| Crystal | Space group | Functional | Remark | Result | experiment |
|---|---|---|---|---|---|
| MnRh2O6 | P42/mnm | r2SCAN+U | - | abs. cross section per particle volume (small sphere in water, 400–700 nm) 13 μm²/μm³; abs. cross section per particle volume (small sphere in water, 700–1350 nm) 6.4 μm²/μm³ | - |
| DyFe6Sn6 | Cmcm, #63 | DFT-r2SCAN | - | ΔHf -0.1 eV/atom | - |
| FeVTe4 | Pmn21, #31 | r2SCAN+rVV10 | - | magnetic polarization J 0.064 T; spin polarisation P(EF) -5 % | - |
| Ni3Pt | Pmm2, #25 | r2SCAN + spin-orbit coupling | - | magnetocrystalline anisotropy constant 1.91 MJ/m³; magnetocrystalline anisotropy energy 0.19 meV per magnetic atom; anisotropy field 7.3 T; magnetic hardness parameter √(K/(μ₀M_s²)) 2.37; theoretical maximum energy product 85 kJ/m³; spin magnetization μ₀M 0.65 T | Ni0.75Pt0.25 (alloy): saturation moment per atom 0.44 μB |
| C4N4S4Cl2 | Pbca, #61 | r2SCAN+rVV10 | - | V/N 17 A^3/atom | volume 17.42 Å³/atom (293 K, diffraction) |
| LaY2Pt2AgIn3 | Amm2, #38 | DFT-r2SCAN | - | B0 92 GPa | - |
| In2NbCl6 | P21/c, #14 | r2SCAN+rVV10 shifted to the HSE06 gap | - | calculated blueshift of the absorption onset from the bandgap 0.14 eV; direct-transition absorption onset at α = 10 × 10⁴ cm⁻¹ 1.65 eV; α_dir(589 nm) 3.5 per μm; photovoltaic efficiency limit of a 0.5 μm film from direct optical transitions 14.9 % | - |
| Ba4HfRu3O12 | R-3m, #166 | r2SCAN shifted to the HSE06 gap | - | calculated blueshift of the absorption onset from the bandgap 0.07 eV; direct-transition absorption onset at α = 10 × 10⁴ cm⁻¹ 1.48 eV; α_dir(589 nm) 6.6 per μm; photovoltaic efficiency limit of a 0.5 μm film from direct optical transitions 31.0 % | - |
| La6RuPdPt2 | R3 | DFT-r2SCAN | - | N(EF) including spin-orbit coupling 0.79 per eV per atom | - |
| Mg3Cu2Zn | P4/mmm | DFT-r2SCAN | - | shortest Mg–Cu bond length 2.70 Å; shortest Mg–Zn bond length 2.81 Å | - |
| Y6BiP2Se3 | C2/m, #12 | r2SCAN+rVV10 | - | mean interband ε″ (800–2500 nm) 16 | - |
| C9H20N2O4 | P21, #4 | r2SCAN+rVV10 | - | energy offset between the first and second valence bands 0.00 eV | - |
| TlMgVCl6 | C2/c, #15 | r2SCAN+U+rVV10 | - | magnetic polarization J 0.096 T | - |
| LiBC4N4 | P-43m, #215 | DFT-r2SCAN | - | ΔHf 0.0 eV/atom | - |
| TaMoPt2 | I4/mmm | DFT-r2SCAN | - | Im ε_inter at ħω = 3 eV 19; Im ε_inter at ħω = 5 eV 14 | - |
| YCuOS | Pmmn | DFT-r2SCAN | - | elastic constant C11 188 GPa; elastic constant C12 65.6 GPa; elastic constant C13 72.7 GPa; elastic constant C22 177 GPa; elastic constant C23 75.2 GPa; elastic constant C33 147 GPa | - |
| Sc2Zn5Sn | Cmcm, #63 | DFT-r2SCAN | - | optical reflectivity R at 450 nm 50 %; optical reflectivity R at 550 nm 50 %; optical reflectivity R at 633 nm 55 %; optical reflectivity R at 650 nm 56 % | - |
| C11H10N2O5 | P-1, #2 | r2SCAN+rVV10 | - | elastic constant C44 6.2 GPa; elastic constant C55 13.3 GPa; elastic constant C66 3.9 GPa; elastic constant C14 4.8 GPa; elastic constant C15 2.8 GPa; elastic constant C16 1.3 GPa | - |
| K3AuSe13 | P2/c | r2SCAN+rVV10 shifted to the HSE06 gap | - | refractive index extrapolated to infinite wavelength 2.83; high-frequency dielectric constant ε∞ 8.00; RI at 589 nm 3.32; static electronic birefringence 0.713; optical anisotropy Δn (589 nm) 0.845; direct-transition absorption onset at α = 1 × 10⁴ cm⁻¹ 1.51 eV | - |
| LaRhSe | P3m1, #156 | DFT-r2SCAN | metallic, and in good metals electrons carry most of the heat | Pugh ratio (K/G) 3.41; longitudinal sound velocity 4.28 km s⁻¹; shear wave velocity 1.96 km s⁻¹; Debye-averaged speed of sound 2.21 km s⁻¹; characteristic Debye temperature Θ 237 K; κ_min 0.59 W/(m·K) | - |
| MgAu7 | Fm-3m, #225 | DFT-r2SCAN | - | electronic density of states at the Fermi level N(EF) 0.32 per eV per atom | - |
| NbAuZnAl | Pmmm, #47 | DFT-r2SCAN | - | Im ε_inter at ħω = 3 eV 13; Im ε_inter at ħω = 5 eV 12 | - |
| Rb4HoTm3Se8 | R-3m, #166 | r2SCAN+rVV10 shifted to the HSE06 gap | - | refractive index extrapolated to infinite wavelength 2.27; high-frequency dielectric constant ε∞ 5.14; RI at 589 nm 2.40; static electronic birefringence 0.098; optical anisotropy Δn (589 nm) 0.135; direct-transition absorption onset at α = 1 × 10⁴ cm⁻¹ 3.57 eV | - |
| CoRhGe2 | Pmc21 | DFT-r2SCAN | - | shear modulus 86.4 GPa; Young's modulus E 220 GPa; transverse contraction ratio 0.27; density 9.08 g/cm^3; K 155 GPa; elastic anisotropy index Aᵁ 0.63 | - |
| CaZrCu4Al2 | P-6m2, #187 | DFT-r2SCAN | - | V/N 17 A^3/atom | - |
| PtZn2In | P63/mmc | DFT-r2SCAN | - | ⟨V_Bader⟩(Pt) 22.8 Å^3; ⟨V_Bader⟩(Zn) 14.3 Å^3; ⟨V_Bader⟩(In) 18.4 Å^3 | - |
| Ba12Ag6Au | R-3, #148 | DFT-r2SCAN | - | V/N 47 A^3/atom | - |
| PdGaAl4 | I41/amd, #141 | DFT-r2SCAN | - | partial DOS of Pd 4d states at EF per eV and Pd atom 0.047; partial DOS of Ga 4s states at EF per eV and Ga atom 0.024; partial DOS of Ga 4p states at EF per eV and Ga atom 0.23; partial DOS of Al 3p states at EF per eV and Al atom 0.20 | - |
| Hf4In2CP | P-3m1, #164 | DFT-r2SCAN | - | plasma frequency ωp 3.33 eV; √⟨v_F²⟩ 4.46 ×10⁵ m/s; ρ0λ product 22.8 ×10⁻¹⁶ Ω m²; lowest free-carrier plasma energy 2.38 eV; maximum Drude plasma frequency 3.72 eV; ρλ along the most favorable axis 18.8 ×10⁻¹⁶ Ω m² | - |
| Li3(TeO3)(OH) | P21/m, #11 | r2SCAN+rVV10 | - | ⟨V_Bader⟩(Li) 3.0 Å^3; ⟨V_Bader⟩(H) 2.8 Å^3; ⟨V_Bader⟩(Te) 20.0 Å^3; ⟨V_Bader⟩(O) 17.5 Å^3 | - |
| Cs2OsOCl5 | I4mm, #107 | r2SCAN+rVV10 | - | shortest Os–O bond length 1.80 Å; shortest Os–Cl bond length 2.34 Å; shortest Cs–Cl bond length 3.47 Å | - |
| Mn2NbGa | P4/mmm, #123 | DFT-r2SCAN | - | plasma frequency ωp 2.86 eV; √⟨v_F²⟩ 2.81 ×10⁵ m/s; ρ0λ product 18.7 ×10⁻¹⁶ Ω m²; lowest free-carrier plasma energy 1.53 eV; maximum Drude plasma frequency 3.33 eV; ρλ along the most favorable axis 14.0 ×10⁻¹⁶ Ω m² | - |